Computed values

lanthanum yttrium aluminum oxide La₂YAl₃O₉ (P4/mmm, #123); HSE06@PBE; calculated energy gap 4.96 eV
MgZnHf2O6 (R3), -0.8% biaxial strain in the (0001) plane; HSE06@PBE; calculated energy gap 6.47 eV
magnesium zinc telluride MgZnTe₂ (R3m, #160), pressure: 1.5 GPa; PBEsol; calculated energy gap 1.43 eV
silicon carbide (SiC) (P6₃/mmc, #194); PBE+D3(BJ); calculated energy gap 1.02 eV [observed: SiC (4H): band gap = 3.2 eV (approximate value)]
FeSi-type osmium monosilicide; GW (G0W0 from PBEsol); calculated energy gap 0.83 eV [observed: band gap = 0.34 eV (cubic)]
indium monoselenide (InSe), nanosheet, biaxial strain ε∥ = -1.5%; HSE06@PBE; calculated energy gap 2.70 eV
Si₅GeN₈ (Cc, #9), -1% equibiaxial strain in (001); r²SCAN; calculated energy gap 5.04 eV
2H-tungsten diselenide; LDA; calculated energy gap 0.81 eV [observed: band gap = 1.16 eV (single crystal, indirect, photocurrent spectroscopy)]
barium magnesium silicide BaMgSi (P4/nmm, #129); r²SCAN; calculated energy gap 0.00 eV
PbTi2SnO6 (P4/mmm), at 4.5 GPa; PBEsol; calculated energy gap 1.15 eV
Zr3GeO8 (Amm2); HSE06@PBE; calculated energy gap 4.25 eV
aluminum sulfide (Al₂S₃) (Cc, #9), fixed Ga₂S₃ cell; HSE06@PBE; calculated energy gap 3.92 eV [observed: unstrained Al2S3 (P61): band gap = 4.1 eV]
bismuth scandate (BiScO₃) (Pm-3m, #221), fixed BiAlO₃ cell; PBE; calculated energy gap 1.14 eV
InBNP (P3m1, #156); PBE0; calculated energy gap 1.41 eV
chalcopyrite copper aluminum ditelluride; HSE06; calculated energy gap 1.79 eV [observed: band gap = 2.06 eV (chalcopyrite, 300 K)]
potassium lanthanum tin oxide KLaSn₂O₆ (P4/mmm, #123); optB86b-vdW; calculated energy gap 1.64 eV
tausonite (strontium titanate), +3% equibiaxial strain in (001); HSE06; calculated energy gap 3.19 eV [observed: unstrained SrTiO3 (perovskite, Pm-3m): band gap = 3.3 eV]
Janus SnSSe (P3m1); LDA (VWN); calculated energy gap 0.59 eV [observed: SnSSe (alloy, P-3m1): band gap = 1.59 eV (nanostructure, diffuse reflectance)]
α-silicon nitride; RPBE; calculated energy gap 4.72 eV [observed: optical gap = 5.6 eV (powder, diffuse reflectance edge)]
Cs₃BrI₂ (P4/mmm, #123); PBE; calculated energy gap 3.66 eV
Sr₂H₃I (P-3m1, #164); GW (G0W0 from PBE); calculated energy gap 3.68 eV
Ge2SeSO6 (Pm); r2SCANh; calculated energy gap 3.78 eV
Li2F (P-3m1), -0.8% uniaxial strain along [11-20]; PBEsol; calculated energy gap 0.00 eV
Na2CO3 (P63/mmc), +1.5% biaxial strain in the (0001) plane; RPBE+D3; calculated energy gap 3.45 eV
tetragonal lead titanate (P4mm, #99), ε_[110] = +4.5%, uniaxial; PBEsol; calculated energy gap 1.55 eV
SnGeTe₂ (Cm, #8); GW (G0W0 from PBE); calculated energy gap 0.34 eV
lanthanum titanium gallium oxide La₂TiGaO₆ (P4/mmm, #123), pressure: 20 GPa; HSE06; calculated energy gap 0.00 eV
CdHgZnSe3 (C222); HSE06@PBE; calculated energy gap 1.00 eV
Ba₂STe (R-3m, #166), -1.5% equibiaxial strain in (0001); PBEsol; calculated energy gap 1.30 eV
gallium arsenide (GaAs); HSE06; calculated energy gap 1.26 eV [observed: band gap = 1.42 eV (zincblende, 300 K, spectroscopic ellipsometry)]
rocksalt lanthanum monotelluride; PBEsol; calculated energy gap 0.00 eV [observed: band gap = 0 eV (NaCl type, a metal, no gap)]
AlB₃N₂P₂ (P3m1, #156); r2SCAN+D3(BJ); calculated energy gap 0.00 eV